Calculated properties

MgZnPb₂Sb₄ (I-4, #82) was studied in GGA-PBEsol, where its average volume per atom equals 34.1 Å3/atom.

CuSeO₄ (Cmcm, #63) was studied in PET-OMat-S (machine-learned potential), where its average volume per atom equals 12.7 Å3/atom.

VWO₄ (I-4m2, #119) was studied in GGA-PBEsol, where its average volume per atom equals 10.2 Å3/atom.

Sc₆CoTe₂ (P-62m, #189) was studied in MACE-MPA-0 (machine-learned potential), where its average volume per atom equals 21.8 Å3/atom.

AlInC₃N₆ (R3c, #161) was studied in MACE-MPA-0 (machine-learned potential), where its average volume per atom equals 12.6 Å3/atom.

Within r²SCAN, Sr₂BiTaO₆ (R-3, #148) is found to have an average volume per atom of 14.9 Å3/atom.

Cs₂AuScCl₆ (P-3m1, #164) was studied in GGA-PBE, where its average volume per atom equals 31.2 Å3/atom.

2H-Ag was studied in GGA-PBE, where its average volume per atom equals 18.1 Å3/atom. When Ag (P63/mmc) is measured, the volume is 17.81 Å³/atom (diffraction).